When BaF4Fe (Cmc2_1, #36) is calculated with r²SCAN+D3, the V/N is 14.9 Å^3/atom. As measured, it has a volume of 15.33 Å³/atom (diffraction).
When Cs2Hg3I8 (Cm) is calculated with MS2, the V/N is 48.3 Å^3/atom. In the lab, it shows a volume of 45.23 Å³/atom (294 K, diffraction).